DFT results

Within PBEsol, the (110) surface of Ba2SrGa (P4/mmm) (14.5 Å film) is found to have a vacuum work function of 2.57 eV.
Within r2SCAN, NiIn2 (010) (#70) (11.7 Å thick film) is found to have a vacuum work function of 4.08 eV.
Within EV93, V5S8 (C2/m) is found to have a density of states N(E) averaged over approximately E_F ± 0.4 eV of 0.638 states/eV per atom, a spin polarization around the Fermi energy of 16.00 % and a largest local magnetic moment (spin contribution) of 1.614 μB. Measurements on it find an ordered moment of 1.5 μB (for V, neutron diffraction).
ordered In0.8Al0.2P0.8As0.2 (#119) was studied in PBEsol, where its cell parameter a equals 4.127 Å, its unit-cell parameter c equals 29.13 Å, its calculated density equals 4.586 g cm⁻³, its ⟨d_NN⟩ equals 2.507 Å and its minimum interatomic distance equals 2.408 Å.
Within r2SCAN, La at the W position in ZnWO4 (#13) (1 in every 4 substituted) is found to have a net μ_spin per cell of 3 μB and a largest local magnetic moment (spin contribution) of 0.780 μB.
Within v2-sregTM, InGaAl3P5 (Cm) is found to have a calculated widest DOS gap near the Fermi level E_F of 1.253 eV and a calculated energy gap between occupied and unoccupied states of 1.253 eV.
Within HSE12, a (010)-oriented slab of Ca2PbSnO6 (thickness t ≈ 12 Å (ordered-cell indices), S substitution at the outermost O sites) is found to have an E_vac − E_CBM of 5.32 eV.
Within PBEsol, neutral antisite La on the Ca sublattice (site 1 of 2) in Ca3Mg4La (#123) (32-atom supercell, referenced to the pure elements) is found to have an energy of formation of -0.01 eV.
A neutral As-on-S antisite (next to 1 S) in a sheet of AsS2 (30-atom cell) was studied in HSE06 (remark: doubtful), where its vacuum work function equals 5.27 eV.
Neutral antisite Li on the Ta sublattice in LiTaCoAl (#216) (32-atom supercell, referenced to the pure elements) was studied in rev-vdW-DF2 (remark: doubtful), where its energy of formation equals 1.70 eV.
LaPdAg2In4 (R-3m) was studied in MACE-MPA-0 (machine-learned potential), where its elastic modulus C44 equals 15.87 GPa, its Poisson's ratio from the Hill-averaged bulk and shear moduli equals 0.380, its polycrystalline longitudinal sound velocity equals 3.152 km s⁻¹, its S-wave velocity of the polycrystalline material equals 1.388 km s⁻¹ and its elastic-constant Debye temperature T_D equals 164.0 K.
Within SG4, neutral antisite Al on the C sublattice (next to 6 Nb) in TiNb5Al2C4 (#164) (supercell of 48 atoms) is found to have a density of states N(E) averaged over approximately E_F ± 0.4 eV of 0.308 states/eV per atom.
CuSn4 (101) (#125) (4.3 Å thick film) was studied in LDA, where its vacuum work function equals 4.40 eV.
Within PET-OMat-S (machine-learned potential), Ti3TaNb3C7 (#160) is found to have a bulk modulus of 274 GPa.
Ca3SeC3 (11-20) (#187) (8.1 Å thick film) was studied in LDA, where its valence band maximum below the vacuum level equals 3.39 eV.
A (110)-oriented slab of Sr2AuBi (t ≈ 8 Å, outermost Bi atoms replaced with Sb) was studied in HSE06, where its calculated E_g^dir equals 0.443 eV.